Calculated properties

## ordered Hf0.5Ti0.5O2 [C2/m, No. 12], +1.6% isotropic strain within the (001) plane
PBEsol results
mean in-plane stress, positive in tension: 4.612 GPa

## ordered Ca3AsCl1.5Br1.5 [Pmmm, No. 47], -1.5% isotropic strain within the (001) plane
PBEsol results
lattice constant a: 5.637 Å
lattice constant b: 5.749 Å
lattice constant c: 11.61 Å
density: 3.250 g/cm³
mean distance to the nearest neighbour: 2.826 Å
shortest distance from Br to its first shell of neighbours: 2.818 Å

## ZrSSe [P3m1, No. 156]
LDA results
calculated smallest direct gap: 1.106 eV

## Al2PSb [R3m]
PET-OMat-S (machine-learned potential) results
remark: without LO-TO splitting
top optical phonon: 404 cm⁻¹

## B2 MnZn [Pm-3m], +1.6% biaxial strain in the (001) plane
r²SCAN results
density of states within about 0.4 eV of the Fermi level: 0.391 states/eV per atom
largest spin moment on one atom: 3.831 μB
energy relative to the unstrained cell: 0.539 meV/atom
mean in-plane stress, positive in tension: 0.549 GPa
experiment: unstrained Mn0.50Zn0.50 (alloy, β1, CsCl type, Pm-3m): ordered moment 3.4 μB (for Mn, canted, total Mn moment, neutron diffraction)

## Ni3CoTi2Si6 [Amm2, No. 38]
PBEsol results
lattice constant a: 3.833 Å
lattice constant b: 11.05 Å
lattice constant c: 7.698 Å
density: 5.087 g/cm³
mean distance to the nearest neighbour: 2.336 Å
shortest distance from Ni to its first shell of neighbours: 2.332 Å

## Ga2SeS, sheet, +4% biaxial strain in its plane
PBE+D3 results
lowest optical phonon at the zone centre (negative if imaginary): 63.24 cm⁻¹

## ordered InSb0.25As0.5P0.25 [P-42m, No. 111], -2% isotropic strain within the (110) plane
GFN1-xTB (tight binding) results
volume: 27 Å³ per atom

## omeiite (OsAs2) [Pnnm, No. 58], +0.5% isotropic strain within the (010) plane
PBEsol results
volume: 17 Å³ per atom
experiment: unstrained OsAs2 (Pnnm): volume 16.82 Å³/atom (diffraction)

## Cu2GaInO4 [P-3m1]
PBEsol results
elastic constant C33: 414.2 GPa
elastic constant C44: 22.60 GPa

## AlIn2BC2 [P-6m2, No. 187], 2 GPa
PET-OMat-S (machine-learned potential) results
volume: 15 Å³ per atom

## rocksalt GeSe [Fm-3m, No. 225], 1 GPa
MACE-MPA-0 (machine-learned potential) results
volume: 22 Å³ per atom
experiment: GeSe (Pnma) at ambient pressure: volume 22.91 Å³/atom (diffraction)